First-principles data

Calculations on Mg$_{7}$Li (space group P$\bar{6}$m2, No. 187) ((0001) in-plane biaxial strain of -1.5%, no out-of-plane cell relaxation) with DFT (PBEsol) yield a D(E) averaged from about 0.2 eV below to about 0.2 eV above E$_{F}$ of 0.385 states/eV per atom, an E$_{strain}$ of 3.479 meV per atom and an average in-plane stress (tensile positive) of -1.442 GPa.
With DFT (PBE), we obtain for SrTiGa$_{4}$ (space group P6/mmm, No. 191) a D(E) averaged from about 0.2 eV below to about 0.2 eV above E$_{F}$ of 0.670 states/eV per atom.
Calculations on CsCl-type LaAg (space group Pm$\bar{3}$m, No. 221) with DFT (PBEsol) yield a D(E) averaged from about 0.2 eV below to about 0.2 eV above E$_{F}$ of 1.090 states/eV per atom, an average Fermi velocity of 4.577 10⁵ m/s, a shear modulus (VRH average) of 14.54 GPa, an E$_{Hill}$ of 40.22 GPa, a c$_{11}$ of 66.56 GPa and a c$_{12}$ of 52.73 GPa. In experiments on it, the C11 is 60.3 GPa (270 K, elastic constant measurement) and the C12 is 43.2 GPa (270 K, elastic constant measurement).
With DFT (PBEsol), we obtain for nickel arsenide (space group P6$_{3}$/mmc, No. 194) (with the lattice vectors of MnAs) a D(E) averaged from about 0.2 eV below to about 0.2 eV above E$_{F}$ of 0.606 states/eV per atom, an average Fermi velocity of 5.425 10⁵ m/s and a maximum site-projected spin moment of 0.000 μB.
Calculations on LiMoSO (space group R3m) (at 5 GPa) with DFT (PBEsol) yield a D(E) averaged from about 0.2 eV below to about 0.2 eV above E$_{F}$ of 0.370 states/eV per atom and an average Fermi velocity of 4.724 10⁵ m/s.
Calculations on ZrVN$_{2}$ (space group P$\bar{6}$m2, No. 187) with r²SCAN+rVV10 yield a D(E) averaged from about 0.2 eV below to about 0.2 eV above E$_{F}$ of 0.482 states/eV per atom.
With DFT (PBEsol), we obtain for AuCuSn$_{8}$ (space group C222, No. 21) (-3.6% biaxial strain parallel to (100)) a D(E) averaged from about 0.2 eV below to about 0.2 eV above E$_{F}$ of 0.413 states/eV per atom.
Calculations on Nb$_{2}$TaRe (space group P2/m, No. 10) with DFT (PBEsol) yield a D(E) averaged from about 0.2 eV below to about 0.2 eV above E$_{F}$ of 0.674 states/eV per atom and an average Fermi velocity of 5.798 10⁵ m/s.
With DFT (PBE), we obtain for Nb$_{3}$TiN$_{4}$ (space group P$\bar{6}$m2, No. 187) (with the lattice vectors of Nb$_{3}$VN$_{4}$) a D(E) averaged from about 0.2 eV below to about 0.2 eV above E$_{F}$ of 0.334 states/eV per atom.
With r²SCAN+rVV10, we obtain for YAg$_{3}$ (space group Fm$\bar{3}$m, No. 225) (with the lattice vectors of YCd$_{3}$) a D(E) averaged from about 0.2 eV below to about 0.2 eV above E$_{F}$ of 0.581 states/eV per atom and an average Fermi velocity of 6.365 10⁵ m/s.
Calculations on Hf$_{2}$Zr$_{2}$NbN$_{5}$ (space group I4/mmm, No. 139) (at p = 5 GPa) with rSCAN yield a D(E) averaged from about 0.2 eV below to about 0.2 eV above E$_{F}$ of 0.293 states/eV per atom.
Calculations on GaAlNAs (space group P3m1, No. 156) with DFT (LDA) yield a D(E) averaged from about 0.2 eV below to about 0.2 eV above E$_{F}$ of 0.136 states/eV per atom.
Calculations on Ba2HfVO6 (space group P4/mmm) with rSCAN yield a D(E) averaged from about 0.2 eV below to about 0.2 eV above E$_{F}$ of 0.205 states/eV per atom, a spin polarization near the Fermi level of 100 % and a maximum site-projected spin moment of 1.034 μB.
With DFT (PBE), we obtain for CSi$_{7}$ (space group P$\bar{4}$3m, No. 215) (remark: doubtful) a D(E) averaged from about 0.2 eV below to about 0.2 eV above E$_{F}$ of 0.048 states/eV per atom.
With DFT (PBEsol), we obtain for AlCu (space group P2$_{1}$/m, No. 11) a D(E) averaged from about 0.2 eV below to about 0.2 eV above E$_{F}$ of 0.206 states/eV per atom.
Calculations on LiZrNbCu (space group Pmm2) with RPBE yield a D(E) averaged from about 0.2 eV below to about 0.2 eV above E$_{F}$ of 0.819 states/eV per atom.
With vdW-DF2, we obtain for a sheet of ZrReSe$_{4}$ (with the lattice vectors of MoReSe$_{4}$) a D(E) averaged from about 0.2 eV below to about 0.2 eV above E$_{F}$ of 0.421 states/eV per atom.
With DFT (PBEsol), we obtain for WReS4 (space group P-6m2) a D(E) averaged from about 0.2 eV below to about 0.2 eV above E$_{F}$ of 0.597 states/eV per atom, a spin polarization near the Fermi level of 6.64 % and a maximum site-projected spin moment of 0.157 μB.
Calculations on 1T-TaS2 (space group P-3m1) with PBE+D3(BJ) yield a D(E) averaged from about 0.2 eV below to about 0.2 eV above E$_{F}$ of 0.473 states/eV per atom and an average Fermi velocity of 5.499 10⁵ m/s.
Calculations on antiperovskite ErRh3C with DFT (r2SCAN) (remark: doubtful) yield a D(E) averaged from about 0.2 eV below to about 0.2 eV above E$_{F}$ of 0.222 states/eV per atom and a spin polarization near the Fermi level of -38.16 %.
Calculations on ordered NiSi$_{0.25}$Ge$_{0.75}$ (space group Cm, No. 8) with DFT (r2SCAN) yield a D(E) averaged from about 0.2 eV below to about 0.2 eV above E$_{F}$ of 0.339 states/eV per atom.
Calculations on CuNi$_{3}$Zn$_{4}$ (space group I4/mmm, No. 139) (+1.6% biaxial strain parallel to (001)) with DFT (r2SCAN) yield a D(E) averaged from about 0.2 eV below to about 0.2 eV above E$_{F}$ of 0.426 states/eV per atom, an E$_{strain}$ of 2.306 meV per atom and an average in-plane stress (tensile positive) of 1.206 GPa.
With DFT (PBE), we obtain for bcc indium a D(E) averaged from about 0.2 eV below to about 0.2 eV above E$_{F}$ of 0.477 states/eV per atom, an average Fermi velocity of 14.44 10⁵ m/s, a c$_{11}$ of 33.92 GPa, a c$_{12}$ of 34.73 GPa and a c$_{44}$ of 9.91 GPa.
Calculations on a sheet of WNbS$_{3}$Se with GFN1-xTB (tight binding) yield a D(E) averaged from about 0.2 eV below to about 0.2 eV above E$_{F}$ of 0.758 states/eV per atom and an average in-plane Young's modulus of the sheet of 68.83 N/m.